- dicalcium nitride (Ca2N) (R-3m, rhombohedral): LAK enthalpy of formation -0.83 eV/atom
- Na2ZnSnO4 (C2221): MACE-MPA-0+D3(BJ) (machine-learned potential) enthalpy of formation -1.75 eV/atom
- Sr2Bi2O4BrCl (Amm2): DFT (PBE) cell parameter a 5.705 Å, length of lattice vector b 5.829 Å, c-axis lattice parameter 12.98 Å, ρ_calc 5.945 g/cm3, mean NN distance 2.510 Å, distance from strontium to the closest atom in its first coordination shell 2.499 Å
- monoclinic indium germanate, +3% biaxial strain in the (001) plane, other dimensions held: DFT (PBEsol) mean NN distance 1.848 Å, distance from germanium to the closest atom in its first coordination shell 1.747 Å, first-shell Ge bond distance (max.) 1.788 Å
- CoNiCu (P3m1, trigonal), -0.75% biaxial strain in the (10-10) plane: DFT-LDA calculated E_g 0.00 eV
- InCuS (Cmme, orthorhombic): PET-MAD-S 1.6 (machine-learned potential) (remark: doubtful: it relaxed to a cell whose proportions differ from the given one's by over 8%) V/N 26.0 Å3/atom
- alumina (Al2O3) (R3m, rhombohedral), -1% biaxial strain in the (0001) plane: PET-OMAD-S (machine-learned potential) energy relative to the unstrained structure 3.403 meV/atom, average of the two in-plane principal stresses (tension taken as positive) -6.087 GPa
- Pb2HfTiO6 (R3m, rhombohedral): DFT (PBE) hole effective mass m_h* harmonically averaged over directions 0.610 m0
- BaErMn4O7 (P1): PBE+U enthalpy of formation -2.52 eV/atom
- 2H-germanium, +3.6% biaxial strain in the (10-10) plane, other dimensions held: PET-OMat-S (machine-learned potential) (remark: without LO-TO splitting) ω_max(Γ) 260 cm-1 [experiment: unstrained Ge (4-layer polytype, P63/mmc): highest zone-centre phonon = 299 cm⁻¹ (powder, Raman)]
- Ag3Zn (Pm-3m, cubic): PET-OMat-S (machine-learned potential) (remark: without LO-TO splitting) ω_max(Γ) 160 cm-1
- HfTi3O8 (C222, orthorhombic): MACE-MPA-0 (machine-learned potential) V/N 12.4 Å3/atom